DFT results

The (100) surface plane of sellaite (magnesium difluoride) (6.9 Å thin film) was studied in HSE06@PBE, where its calculated band gap equals 8.70 eV. Experimentally, bulk MgF2 (P42/mnm) has a band gap of 12.2 eV.
Within r²SCAN, SnAlScPbO6 (space group R3, rhombohedral) is found to have a calculated band gap of 2.81 eV.
A slab model of the (100) surface of zirconium oxide (around 10 Å in thickness) was studied in HSE06@PBE, where its calculated band gap equals 5.46 eV.
Cr2LiNa3O8 (space group Amm2, orthorhombic) was studied in GGA-PBEsol, where its calculated band gap equals 2.67 eV.
Within HSE, Y2Lu2S3O3 (space group C2) is found to have a calculated band gap of 4.12 eV.
GeSi2N4 (space group Imma, orthorhombic) was studied in HSE06@PBE, where its calculated band gap equals 3.16 eV.
an ordered In0.5Ga0.5N(010) slab (space group Cm, monoclinic) (5.0 Å thin film) was studied in vdW-DF2, where its calculated band gap equals 0.56 eV. When In0.5Ga0.5N (alloy, wurtzite, P63mc) is measured, the band gap is 1.75 eV (film, 295 K, optical absorption).
a hcp metallic lithium(0001) slab (space group P63/mmc, hexagonal) (7.6 Å thin film) was studied in RPBE, where its calculated band gap equals 0.00 eV. Measurements on bulk Li (bcc, Im-3m) find a band gap of 0 eV (a metal, no gap).
a SnPbS2(010) slab (space group Amm2, orthorhombic) (6.1 Å thin film) was studied in GGA-PBEsol, where its calculated band gap equals 0.68 eV. Experimentally, bulk SnPbS2 (Pnma) has an optical gap of 1.05 eV.
Within r²SCAN, a MnP-type platinum monogermanide(100) slab (11.5 Å thin film) is found to have a calculated band gap of 0.00 eV. When bulk PtGe (Pnma) is measured, the band gap is 0 eV (a metal, no gap).
Within HSE06@PBE, a t-hafnium dioxide(100) slab (8.8 Å thin film) is found to have a calculated band gap of 4.91 eV. In the lab, bulk HfO2 (phase not stated) shows a band gap of 5.55 eV.
A slab model of the (10-10) surface of Sn2CuAu (thickness ~8 Å, Sb replacing the outermost Sn atoms) was studied in PBE+D3, where its calculated band gap equals 0.00 eV.
Within MS2, a chalcopyrite copper indium selenide(110) slab (space group I-42d, tetragonal) (6.1 Å thin film) is found to have a calculated band gap of 0.70 eV. In the lab, bulk CuInSe2 (chalcopyrite, I-42d) shows a band gap of 1.0 eV (298 K).
Within GGA-PBEsol, Ag3Br2I (space group I4/mmm, tetragonal) is found to have a calculated band gap of 0.41 eV.
aluminium oxide (space group Pnnm, orthorhombic) was studied in r²SCAN, where its calculated band gap equals 3.98 eV. In the lab, Al2O3 (phase not stated) shows a band gap of 8.8 eV (approximate).
a Ni3Pt2Co(100) slab (space group C2/m, monoclinic) (6.4 Å thin film) was studied in GGA-PBE, where its calculated band gap equals 0.00 eV.